DFT results

Crystal & Symmetry & System & Theory & Remark & Result & experimental value \\
\hline
GaSb with Cd impurities at 10^19.81 cm⁻³, grown at 700 °C under conditions corresponding to 0.75 on a scale from anion-poor (0) to anion-rich (1) & - & - & VASP (PBEsol with hybrid band edges) & - & base-10 logarithm of the hole concentration per cm³ 19.81; acceptor binding energy 0.0118 eV; μ − μ$_{sat}$ -0.0672 eV & - \\
Cu4ZrS4 & I-42m & (001) surface & r2SCAN+rVV10 & - & EA (semi-local DFT) 4.44 eV; ionisation potential from a semi-local functional 6.30 eV & - \\
Pb7CuI16 & C2/m & - & DFT-HSE06 & - & calculated E$_{gap}$ 1.06 eV & - \\
F4 H2 Mg1 & R$\bar{3}$, rhombohedral & - & r2SCAN+rVV10 & - & calculated lowest direct bandgap 8.51 eV & - \\
Ba1 O2 Zn1 & P3$_{1}$21, trigonal & - & DFT-r2SCAN & - & calculated E$_{gap}$ 2.86 eV & - \\
Ag2 Hf2 Pd1 & I4/mmm, tetragonal & - & DFT-r2SCAN & the magnetic order is undecided & magnetic moment per atom 0.20 μB/atom & - \\
Ti1 Zn1 & P4/mmm, tetragonal & - & DFT-r2SCAN & - & volume per atom 15.4 Å³ per atom & - \\
Al$_{3}$GaP$_{4}$ region 0.6 µm thick with a doping level of 1 × 10¹⁵ cm⁻³ & - & - & DFT-PBEsol & - & formation enthalpy from the binaries 3.1 meV per atom & - \\
Sn in the Si(001) surface at a strain of +3% and Sb chemical potential Δμ = −0.34 eV & - & - & VASP (PBE) & - & γ$_{surf}$ 0.613 J m-2; Δμ at which the surface clears -0.994 eV; distance to the nearest boundary in the phase diagram 0.55 eV; energy change upon segregation ΔE$_{seg}$ -0.331 eV & - \\
Ba2 Ga1 O5 Sc1 & P6$_{3}$/mmc, hexagonal & - & DFT-r2SCAN & - & magnetic moment per atom 0.00 μB/atom & - \\
CsNaO & P4/nmm & - & HSE06+D3 & - & calculated E$_{gap}$ 3.92 eV & - \\
Ca1 Cs1 O4 P1 & P6$_{3}$, hexagonal & - & DFT-r2SCAN & - & magnetic moment per atom 0.00 μB/atom & - \\
m-Li$_{2}$ZrO$_{3}$ & - & - & r2SCAN+rVV10 & - & formation energy per atom -3.00 eV/atom & formation enthalpy = -1760.2 kJ/mol (298.15 K) \\
ZrPd2P2 & P-3m1 & - & DFT-r2SCAN & - & volume per atom 16.6 Å³ per atom & - \\
Cl1 N1 Zr1 & P$\bar{3}$m1, trigonal & - & DFT-HSE06 & - & calculated E$_{gap}$ 2.14 eV & Cl1 N1 Zr1 (R-3m): band gap = 3.0 eV \\
Er2 Pb1 Ru2 & Cmmm, orthorhombic & - & DFT-r2SCAN & 4f moments left out; the magnetic order is undecided & maximum on-site magnetic moment 0.31 μ_B; saturation magnetization 0.00 T; modulus of the electron spin polarization P(E$_{F}$) 0.0 %; energy by which FM order is favored over the best competing order -3 meV per magnetic atom & - \\